{"formula": "tantalum niobium oxide (TaNbO5)", "sg": "P21/m, monoclinic", "xc": "r2SCAN meta-GGA", "calculated smallest direct gap [eV]": 3.223}
{"formula": "tin(IV) nitride", "sg": "I-43d, cubic", "xc": "DFT (PBE)", "remark": "doubtful: it includes the strain energy of another functional's geometry", "formation energy [eV/atom]": 0.46}
{"formula": "In3Al3N4P2", "sg": "Cm", "xc": "DFT (PBEsol)", "density [g/cm³]": 4.862, "mean distance to the nearest neighbour [Å]": 2.058, "lattice constant a [Å]": 13.05, "lattice constant b [Å]": 3.439, "lattice constant c [Å]": 8.584, "β of the conventional cell [°]": 105.5}
{"formula": "Fe-Pt compound Fe4Pt", "sg": "I4/mmm, tetragonal", "xc": "PET-OMat-S (machine-learned potential)", "elastic constant C44 [GPa]": 97.94, "Poisson's ratio (Hill average)": 0.341, "longitudinal speed of sound in a polycrystal [km/s]": 4.760, "transverse speed of sound in a polycrystal [km/s]": 2.336, "elastic Debye temperature [K]": 335.1}
{"formula": "TaSSe", "sg": "P-3m1, trigonal", "case": "25% unlike-species pairs, P-3m1 ordering", "xc": "PBE+D3(BJ)", "formation energy [eV/atom]": -0.99}
{"formula": "GaB2N2P", "sg": "P3m1, trigonal", "case": "under 5 GPa pressure", "xc": "GW (G₀W₀@PBE)", "calculated band gap [eV]": 1.44}
{"formula": "gallium orthophosphate", "sg": "I-4, tetragonal", "xc": "DFT (PBEsol)", "shear modulus (Hill average) [GPa]": 17.29, "Young's modulus (Hill average) [GPa]": 42.68, "elastic constant C11 [GPa]": 52.14, "elastic constant C12 [GPa]": -3.59, "elastic constant C13 [GPa]": 27.13}
{"formula": "dinickel silicide", "sg": "Fm-3m, cubic", "xc": "DFT (PBE)", "volume [Å³/atom]": 12.5, "expt.": "Ni2Si (P63/mmc): volume 10.51 Å³/atom (diffraction)"}
{"formula": "Hg2SSe", "sg": "P3m1", "xc": "PET-OMat-S (machine-learned potential)", "lowest optical phonon at the zone centre (negative if imaginary) [cm⁻¹]": 23.89}
{"formula": "GaAl5P3As3", "sg": "P3m1, trigonal", "case": "biaxially strained by -2% in the (0001) plane", "xc": "GFN1-xTB (tight binding)", "volume [Å³/atom]": 21.1}
{"formula": "magnesium zinc selenide (MgZnSe2)", "sg": "P3m1, trigonal", "case": "biaxially strained by -1.6% in the (0001) plane", "xc": "PET-OMAD-S+D3(BJ) (machine-learned potential)", "remark": "without LO-TO splitting", "highest zone-center phonon [cm-1]": 314}
{"formula": "indium aluminum oxide (InAlO3)", "sg": "R3c, rhombohedral", "xc": "DFT (PBE)", "calculated band gap [eV]": 2.07}
{"formula": "Mg4SSeTe2", "sg": "P-42m, tetragonal", "case": "+1% biaxial strain parallel to (001), zero out-of-plane strain", "xc": "DFT-LDA", "calculated band gap [eV]": 1.71}
{"formula": "Sr3O2Se", "sg": "P-3m1, trigonal", "xc": "MACE-MPA-0+D3(BJ) (machine-learned potential)", "volume [Å³/atom]": 21.1}
{"formula": "cadmium gallium nitride (Cd3GaN)", "sg": "Pm-3m, cubic", "xc": "DFT (PBE)", "remark": "without LO-TO splitting", "highest zone-center phonon [cm-1]": 332}
{"formula": "Ga2Al3P3As2", "sg": "Cm, monoclinic", "case": "biaxially strained by -4.5% in the (100) plane", "xc": "DFT (PBE)", "longest distance from Al to its first shell of neighbours [Å]": 2.452, "strain normal to the (100) plane [%]": 3.054}
{"formula": "GeSi3O8", "sg": "C2", "case": "+3% biaxial strain in the (001) plane", "xc": "DFT (PBE)", "lattice constant a [Å]": 7.400, "lattice constant b [Å]": 7.393, "lattice constant c [Å]": 7.080, "density [g/cm³]": 2.443, "mean distance to the nearest neighbour [Å]": 1.649, "shortest distance from Si to its first shell of neighbours [Å]": 1.633}
{"formula": "Ti4VCN4", "sg": "Immm, orthorhombic", "case": "-1.5% biaxial strain parallel to (001), zero out-of-plane strain", "xc": "DFT (PBEsol)", "density of states within about 0.2 eV of the Fermi level [states/eV per atom]": 0.423, "energy relative to the unstrained cell [meV/atom]": 10.15, "mean in-plane stress, positive in tension [GPa]": -12.00}
{"formula": "Nb4V2C3N3", "sg": "P3m1, trigonal", "xc": "DFT (PBEsol)", "formation energy [eV/atom]": -0.85}
{"formula": "tin monoselenide", "case": "nanosheet", "xc": "DFT-LDA", "mean distance to the nearest neighbour [Å]": 2.795, "height between the outermost atoms [Å]": 2.420, "lattice constant a [Å]": 5.038, "mean distance from the Se site to its 4 nearest neighbours [Å]": 2.795}
{"formula": "TiSn3S4Se4", "case": "nanosheet", "xc": "DFT (PBE)", "remark": "doubtful", "electron affinity [eV]": 5.86}
{"formula": "Zr3Ge3N8", "sg": "R3, rhombohedral", "case": "biaxially strained by +2.4% in the (0001) plane", "xc": "r2SCAN+rVV10", "calculated band gap [eV]": 1.26}
{"formula": "hafnium titanium oxide (HfTi2O6)", "sg": "C2, monoclinic", "xc": "r2SCAN meta-GGA", "calculated band gap [eV]": 4.29}
{"formula": "TaGe2Sb", "sg": "R3m, rhombohedral", "xc": "DFT (PBE)", "density of states within about 0.2 eV of the Fermi level [states/eV per atom]": 0.635, "mean Fermi velocity [10⁵ m/s]": 3.588}